DFT-r2SCAN gives rhombohedral actinium oxyfluoride (space group R3̄m) a highest vibration at Γ, without the longitudinal shift of 430 cm⁻¹, a strongest Raman line between 120 and 400 cm⁻¹ of 357 cm⁻¹, a scattering efficiency of the strongest Raman line between 120 and 400 cm⁻¹ of 97.4 10⁻⁹ per cm and steradian, a scattering efficiency of all the Raman lines between 120 and 400 cm⁻¹, longitudinal ones aside of 169.2 10⁻⁹ per cm and steradian and a share of the strongest Raman line between 120 and 400 cm⁻¹ in the spectrum's area of 49 %.

Boltzmann transport at a constant relaxation time (r2SCAN's bands fitted to HSE06's, with spin-orbit coupling) gives cubic Sr₂TiGeO₆ (space group Fm3̄m) (temperature: 600, bands: hse06, doping: 21) a Seebeck coefficient with 10²¹ holes per cm³ at 600 K from the bands alone of 205 μV/K, a conductivity mass with 10²¹ holes per cm³ at 600 K of 1.75 mₑ, a complexity factor with 10²¹ holes per cm³ at 600 K of 4.8, a peak power factor with holes at 600 K for 10 fs of 67.7 μW/(cm K²), a peak power factor with holes at 600 K for 10 fs along the best axis of 67.7 μW/(cm K²) and a ratio of the best axis's peak power factor with holes at 600 K to the worst axis's at that doping of 1.0.

DFT-PBE gives hexagonal Y₃Sc₃RuTe₂ (space group P6̄2m) a spin polarisation of the current, negative for the minority spin of 0.0 % and a ratio of the highest to the lowest plasma frequency of 1.08.

r2SCAN+U predicts that rhombohedral Li₂FeTcO₆ (space group R3) has a volume of 9.8 Å³ per atom.

a learned potential, which relaxed it where DFT didn't predicts that BaCoSi (space group Pnma) has a volume, as a learned potential alone relaxes it of 24.46 Å³ per atom, a formation energy, as a learned potential alone relaxes it of -0.345 eV per atom and an energy above rivals, as a learned potential alone relaxes it of 91 meV per atom.

DFT-HSE06 predicts that cubic thallium perrhenate (space group P2₁3) has a theoretical band gap of 4.92 eV.

DFT (LDA) predicts that orthorhombic lithium orthoniobate (space group Pmmn) has a density of 3.70 g/cm³.

DD-r2SCANH with spin-orbit coupling predicts that rhombohedral RBBF (space group R3̄c) has a theoretical band gap of 10.92 eV. When RbBe2(BO3)F2 (R32) is measured, the optical gap is 8.18 eV (UV absorption edge).

DFT-r2SCAN gives monoclinic LiSn (space group P2/m) a resistivity at 300 K of 15.1 μΩ cm. Experiment gives it a resistivity of 30.1 μΩ cm (323 K, electrical conductivity).

DFT-HSE06 predicts that monoclinic niobium tetrachloride (space group C2/m) has a theoretical band gap of 2.02 eV.

r2SCAN+rVV10 predicts that trigonal SrMgBe₂H₈ (space group P3̄) has a volume of 9.9 Å³ per atom.

DFT-r2SCAN predicts that rhombohedral Ni₃SnBiS₂ (space group R3̄m) has a density of 7.88 g/cm³, an energy above competing phases of 36 meV/atom, a cohesive energy of 3.95 eV/atom and a states at Fermi level of 0.27 per eV per atom.

DFT-r2SCAN predicts that triclinic Nd₂W₂O₇(TeO₃)₂ (space group P1̄) (remark: 4f levels left out) has a theoretical least direct gap of 3.75 eV.

r2SCAN+rVV10 predicts that tetragonal K₂AuH₂ (space group I4/mmm) has a density of 3.41 g/cm³, an energy above competing phases of 62 meV/atom, a cohesive energy of 2.30 eV/atom and a states at Fermi level of 0.30 per eV per atom.

BEEF-vdW predicts that hexagonal YAuGe (space group P6̄m2) has a net moment of 0.00 μB per atom.

PBEsol, quasi-harmonic to first order predicts that hexagonal Zr₅BeSn₃ (space group P6₃/mcm) has a mean linear thermal expansion at 300 K by PBEsol of 8.5 10⁻⁶/K, a mean linear thermal expansion from 300 to 1000 K by PBEsol of 9.0 10⁻⁶/K, a mean Grüneisen parameter at 300 K by PBEsol of 1.55 and a thermal pressure coefficient at 300 K by PBEsol of 3.00 MPa/K.

DFT-r2SCAN predicts that hexagonal Pt₂ZrAl (space group P6₃/mmc) (element: Zr) has a mean screening shift of Zr 3d5/2 of 0.17 eV.

DFT-PBE gives orthorhombic YRuRhB₂ (space group Fdd2) a spin polarisation of the current, negative for the minority spin of 0.0 %.

DFT-HSE06 predicts that Tl2In2SeS3 (space group P-3m1) has a theoretical band gap of 1.07 eV. Experiment gives Tl2In2SeS3 (alloy, C2/c) a band gap of 2.19 eV (ellipsometry).

r2SCAN, static, by perturbation theory predicts that tetragonal Cs₂AsF₅ (space group I4mm) has a largest static d for like polarisations of 1.02 pm/V and a powder-averaged static d of 0.45 pm/V.

rev-vdW-DF2 gives monoclinic WB₂Se₃S (space group Cm) a density of 6.28 g/cm³ and an energy above competing phases of 26 meV/atom.

DFT (LDA) gives tetragonal MgAlSb (space group I4/mmm) a volume of 21.5 Å³ per atom.

Boltzmann equation in r2SCAN gives monoclinic LiGe₂As₃ (space group Cc) (temperature: 300, grain: 50) a mean lattice thermal conductivity at 300 K by the Boltzmann equation in r2SCAN of 8.81 W/(m K), a lattice thermal conductivity in its worst direction at 300 K by the Boltzmann equation in r2SCAN of 7.84 W/(m K), a ratio of the best direction's lattice thermal conductivity to the worst's at 300 K by the Boltzmann equation in r2SCAN of 1.27, a mean width of the phonons, as a share of their frequency, at 300 K by the Boltzmann equation in r2SCAN of 0.9 %, a share of the lattice thermal conductivity that is tunnelling between modes at 300 K by the Boltzmann equation in r2SCAN of 1 % and a lattice thermal conductivity in r2SCAN at 300 K in grains of 50 nm of 3.2 W/(m K).

r2SCAN+rVV10 predicts that Pb2HfS4 (space group Cmce) has a volume of 24.9 Å³ per atom.